Computed values

compound; space group; system; functional; remark; calculated E_g [eV]; expt.
(C4H4N2)(C2I2); C2/m; -; r2SCAN+D4; -; 2.70; -
Ag2S; Cmcm, orthorhombic; -; DD-RSH-CAM with spin-orbit coupling; -; 1.96; Ag2S (monoclinic phase I (distorted anti-PbCl2 type), P21/c): band gap = 0.9 eV (synchrotron IR transmission)
Tl3SbS3; R3m, rhombohedral; -; HSE06; -; 2.05; band gap = 1.48 eV (direct)
cubic ZnS; -; -; G0W0 with spin-orbit coupling; -; 3.72; band gap = 3.68 eV (cubic, 298 K)
ZrTiNi6; P63/mmc; -; r2SCAN; -; 0.00; -
LiCoF4; Cc, monoclinic; -; r2SCAN; -; 1.05; -
Mg4Ni2PtO8; C2/m, monoclinic; -; r2SCAN+U; -; 0.94; -
Ge7Te2I10; P-3m1, trigonal; -; HSE06; -; 0.74; -
Bi4O5Te; C2/m, monoclinic; -; r2SCAN+rVV10; -; 1.73; -
β-TeO3; -; start: r²SCAN; GW (G0W0 from r2SCAN); -; 3.36; band gap = 3.25 eV (VF3-type rhombohedral (phase I, beta-TeO3), powder)
CaCO3; P3221, trigonal; -; HSE06; -; 7.28; -
URu3Si2; P6/mmm, hexagonal; -; PBE; -; 0.00; -
CdGa2Te2Se2; C2; -; HSE06; -; 1.92; -
RuCl2F2; R-3; -; PBE; -; 0.67; -
GeSi2O6; I212121, orthorhombic; -; HSE06; -; 6.71; -
Ni5O6; C2/m; -; r2SCAN+U; -; 0.44; -
MoSiN2; I-42d, tetragonal; -; r2SCANh; -; 0.32; -
Li2Tl2SnTe4; Fmm2, orthorhombic; -; HSE06; -; 1.14; -
Ti3Ni7Al5; R3m, rhombohedral; -; PBE; -; 0.00; -
Li2ZnTiO4; I-4; -; DD-r2SCANH with spin-orbit coupling; -; 7.37; -
H2SO4; C2/c, monoclinic; -; HSE06; -; 8.37; -
EuTaWO6; P4mm; -; r2SCAN; -; 0.00; -
LiB3O5; Amm2, orthorhombic; -; HSE06; -; 4.31; LiB3O5 (Pna21): band gap = 7.75 eV (298 K, direct)
SmZn3; P63/mmc; -; PBE; 4f levels left out; 0.00; -